Calculated properties

Compound; Space group; System; Method; Remark; Result; experiment
CoCuAl; P21/m; neutral Co vacancy, 24-atom cell; HSE; -; "DOS near E_F (about ±0.4 eV) 0.250 states/eV per atom; spin polarisation near the Fermi level -16.86 %; net μ_spin per cell 12.17 μB; highest spin moment of any atom 1.923 μB"; -
TaRhAl2 intermetallic; P4/mmm, no. 123; (110) facet, 16.5 Å film; HSEsol; -; calculated bandgap 0.0 eV; -
barium gold nitride Ba2AuN2; C2/c, no. 15; -; r2SCAN+D4; -; calculated bandgap 0.0 eV; -
lithium calcium thorium telluride Li2CaThTe4; P2/m, no. 10; neutral copper interstitial (Cu_i), 32-atom cell, from the pure elements; PET-MAD-S 1.6+D3(BJ) (machine-learned potential); -; energy of formation 0.6 eV; -
ZrSeTe; P21/m; -; HSE06+D3(BJ); doubtful; calculated bandgap 0.2 eV; -
TiMo3Se2Te6; P3m1, no. 156; neutral molybdenum vacancy (V_Mo) (site 3 of 3), 36-atom cell, from the pure elements; DFT-LDA; doubtful: it includes the strain energy of another functional's geometry; energy of formation 3.4 eV; -
InPbTe; C2/m; -; DFT-LDA; -; DOS near E_F (about ±0.4 eV) 0.234 states/eV per atom; -
scandium arsenide Sc2As; P-62m, no. 189; neutral arsenic vacancy (V_As) (site 1 of 2), 27-atom cell; r²SCAN; -; "average displacement of first-nearest-neighbor atoms away from the defect site -0.061 Å; maximum host-atom displacement Δr_max 0.195 Å"; -
MgInAl intermetallic; I4mm, no. 107; neutral antisite aluminum on the magnesium sublattice (Al_Mg), 27-atom cell; OFR2; -; DOS near E_F (about ±0.4 eV) 0.456 states/eV per atom; -
Ir7Rh3; C2/m; (100) surface, 13.5 Å film; HSE; -; DOS near E_F (about ±0.2 eV) 0.919 states/eV per atom; -
FeCo3Pd3 intermetallic; Imm2, no. 44; (010) facet, 8.9 Å film; r²SCAN; -; γ_surf 2.0 J/m2; -
RuNi2Ga3 intermetallic; P4/mmm, no. 123; (110) facet, 8.5 Å film; BEEF-vdW; -; vacuum work function 4.9 eV; -
Cd2Zn2S3Te (11-20); R3m, no. 160; 10.1 Å film; r2SCAN+SOC; doubtful: it includes the strain energy of another functional's geometry; γ_surf 0.2 J/m2; -
ordered Ga0.5Al0.5Bi (110); I-42d, no. 122; 6.7 Å film; HSE12; -; VBM depth below vacuum 4.6 eV; -
Fr2KAgF6; Fm-3m; neutral Fr vacancy, 30-atom cell, from the pure elements; HSE; doubtful: it includes the strain energy of another functional's geometry; energy of formation 3.1 eV; -
strontium platinum indium antimonide SrPt2InSb; P21/m, no. 11; (010) facet, 4.5 Å film; HSE; -; DOS near E_F (about ±0.2 eV) 0.345 states/eV per atom; -
NbMn4P2; P42/mnm; (100) surface, 16.7 Å film; GGA-PBEsol; doubtful; vacuum work function 4.2 eV; -
CoS2O6F2; P-3, no. 147; sheet, 2 layers; r²SCAN; -; EA 4.6 eV; -
hafnium sulfide HfS3; P21/m, no. 11; germanium at the sulfur position (Ge_S) (site 3 of 3), 1 in 24; DD-RSH-CAM; doubtful; calculated largest spacing between adjacent energy levels near the Fermi level 0.896 eV; undoped HfS3 (P21/m): band gap = 1.95 eV
Cs2NaAsBr6; Fm-3m, no. 225; neutral interstitial sodium (Na_i), 30-atom cell; HSE; -; "calculated largest spacing between adjacent energy levels near the Fermi level 2.914 eV; calculated energy of the lowest unoccupied state relative to the highest occupied state 0.000 eV"; -
PtNi5Al6 intermetallic; Pmmm, no. 47; neutral antisite platinum on the aluminum sublattice (Pt_Al) (next to 6 Al and 8 Ni), 24-atom cell, from the pure elements; GGA-PBEsol; -; energy of formation 0.5 eV; -
Ta2MnFe intermetallic; P4/mmm, no. 123; (110) facet, 4.3 Å film; GGA-PBEsol; -; calculated bandgap 0.0 eV; -
Sn4P5N3; R3, no. 146; -; MACE-MPA-0 (machine-learned potential); doubtful: it relaxed to a cell whose proportions differ from the given one's by over 8%; "shear modulus (VRH average) 12.18 GPa; Hill-averaged Young's modulus 32.56 GPa; maximum phonon frequency at Γ (simulation cell) 495.8 cm^-1; excess enthalpy over a mechanical mixture of Pa-3 SnN2 and Pa-3 SnP2 18.67 meV/atom; Poisson's ratio from the Hill-averaged bulk and shear moduli 0.336; longitudinal sound speed in the polycrystalline material 3.151 km/s"; -
Li2BaSrSb2; P-3m1; (11-20) surface, 12.1 Å film; HISS; doubtful: it includes the strain energy of another functional's geometry; γ_surf 0.6 J/m2; -